Computed values

At the HSE06 hybrid DFT level, trigonal Sn2Si3C5 in P3m1 shows a computed smallest valence-to-conduction band gap at the same k-point of 2.876 eV.

At the HSE06@PBE level, Ge3Si3N8 in P-6 (-1.5% biaxial strain in the (0001) plane) shows a computed smallest valence-to-conduction band gap at the same k-point of 4.774 eV.

At the r2SCAN meta-GGA level, tetragonal ScPb2SbO6 in P4/mmm (+1.2% equibiaxial strain in (100)) shows a computed smallest valence-to-conduction band gap at the same k-point of 2.686 eV.

At the r²SCAN+rVV10 level, orthorhombic boron phosphide in Fmm2 shows a computed smallest valence-to-conduction band gap at the same k-point of 1.003 eV. In the lab, BP (F-43m) shows a smallest direct gap of 4.25 eV (film, photo- and electroreflectance).

According to revPBE, trigonal Pb2ZnS2Se in P3m1 (in the Pb2SnS2Se lattice) has a computed smallest valence-to-conduction band gap at the same k-point of 0.908 eV.

According to DFT-LDA, monoclinic Pb2SnO3 in P2_1/m (under uniaxial strain of -3.6% in the [100] direction) has a computed smallest valence-to-conduction band gap at the same k-point of 1.873 eV.

According to GW (G0W0 from PBE), trigonal GaAl2P3 in P3m1 has a computed smallest valence-to-conduction band gap at the same k-point of 2.902 eV.

According to GGA-PBEsol, orthorhombic H2HgSiO4 in Pmc2_1 has a computed smallest valence-to-conduction band gap at the same k-point of 0.819 eV.

At the GW (G0W0 from PBE) level, orthorhombic GeSiO4 in Cmmm shows a computed smallest valence-to-conduction band gap at the same k-point of 4.717 eV.

At the PBE0 level, cubic lithium iodide shows a computed smallest valence-to-conduction band gap at the same k-point of 6.141 eV. When LiI (Fm-3m) is measured, the band gap is 6.1 eV (NaCl structure).

At the PBE+D3(BJ) level, monoclinic Mg2Cd2ZnHgTe6 in C2 (-1% equibiaxial strain in (100)) shows a computed smallest valence-to-conduction band gap at the same k-point of 0.803 eV.

According to PBE+D3(BJ), trigonal Te in P3121 (remark: doubtful: the gap is so narrow that the bands may be crossed or inverted) has a computed smallest valence-to-conduction band gap at the same k-point of 0.049 eV. When it is measured, the band gap is 0.33 eV (0 K).

According to HSE06 hybrid DFT, tetragonal Ba2SrTi3O9 in P4/mmm (uniaxial ε_[001] = +1%, ε⊥ = 0) has a computed smallest valence-to-conduction band gap at the same k-point of 3.308 eV.

At the HSEsol level, a freestanding sheet of BiGe2SbS5 (biaxially strained in plane by +1.5%) shows a computed smallest valence-to-conduction band gap at the same k-point of 1.110 eV.

According to HSE06@PBE, a freestanding sheet of CdSn5O6 has a computed smallest valence-to-conduction band gap at the same k-point of 2.384 eV.

According to vdW-DF-cx, MgGeO2 in P4/nmm (on the lattice of MgSnO2) has a computed smallest valence-to-conduction band gap at the same k-point of 0.910 eV.

At the rev-vdW-DF2 level, orthorhombic AgBiPCl in Pmn2_1 (under uniaxial strain of +0.75% in the [100] direction) shows a computed smallest valence-to-conduction band gap at the same k-point of 0.678 eV.

According to HSE06@PBE, tetragonal tungsten trioxide in P-42_1m (uniaxial ε_[110] = +1.5%, ε⊥ = 0) has a computed smallest valence-to-conduction band gap at the same k-point of 3.030 eV. Experiment gives unstrained WO3 (P21/c) a smallest direct gap of 3.5 eV (direct optical gap, photoelectrochemical).

At the HSE03 level, tetragonal Mg2Pb3Se5 in I4/mmm (uniaxial ε_[100] = +1.6%, ε⊥ = 0) shows a computed smallest valence-to-conduction band gap at the same k-point of 1.070 eV.

According to GGA-PBEsol, rhombohedral Cs6OI4 in R-3c has a computed smallest valence-to-conduction band gap at the same k-point of 1.855 eV.

At the HSE06@PBE level, monoclinic Ge3Sn2Te5 in C2/m shows a computed smallest valence-to-conduction band gap at the same k-point of 0.341 eV.

At the SCAN level, orthorhombic lead tin fluoride in C222_1 (under biaxial strain of +2% in the (010) plane, other dimensions fixed) shows a computed smallest valence-to-conduction band gap at the same k-point of 3.554 eV. When unstrained PbSnF4 (fluorite, Fm-3m) is measured, the band gap is 3.5 eV (quenched to room temperature).

According to PBE0@PBE, monoclinic sodium carbonate in C2/m (+2.4% equibiaxial strain in (001)) has a computed smallest valence-to-conduction band gap at the same k-point of 6.416 eV.

According to DFT-LDA, Zn8S7Se in P3m1 has a computed smallest valence-to-conduction band gap at the same k-point of 1.588 eV.

At the PW91 level, trigonal SiGe in P3m1 (under uniaxial strain of +0.75% in the [0001] direction) shows a computed smallest valence-to-conduction band gap at the same k-point of 0.334 eV.

At the HSE06 hybrid DFT level, rock-salt LaN in Fm-3m (+3% biaxial strain in the (001) plane, other dimensions held) (remark: doubtful: the step to a band edge, which was taken from another method's bands, may not hold here) shows a computed smallest valence-to-conduction band gap at the same k-point of 0.879 eV.

At the GGA-PBE level, cubic KPbCl3 in Pm-3m shows a computed smallest valence-to-conduction band gap at the same k-point of 2.175 eV.

According to DFT-LDA, monoclinic InAg7S4 in C2/m has a computed smallest valence-to-conduction band gap at the same k-point of 0.617 eV.

At the GGA-PBE level, tetragonal PbSrSn2O6 in P4mm shows a computed smallest valence-to-conduction band gap at the same k-point of 1.694 eV.

According to PW91, monoclinic HfSn3O8 in Pm (in the HfTi3O8 lattice) has a computed smallest valence-to-conduction band gap at the same k-point of 2.284 eV.

At the GGA-PBE level, rhombohedral Ga3AlN4 in R-3m (+1.5% equibiaxial strain in (0001)) shows a computed smallest valence-to-conduction band gap at the same k-point of 1.180 eV. Experimentally, Ga3AlN4 (alloy, P63mc) has a band gap of 3.95 eV (film, 106 nm, 300 K, spectroscopic ellipsometry).

According to HSE06 hybrid DFT, tetragonal Al5P3As2 in I-4m2 has a computed smallest valence-to-conduction band gap at the same k-point of 2.354 eV.